1T-HfSe2 [P-3m1] was studied in PBE+D3(BJ), where its computed band gap equals 0.3 eV. Measurements on it find a band gap of 1.13 eV (1T octahedral layered).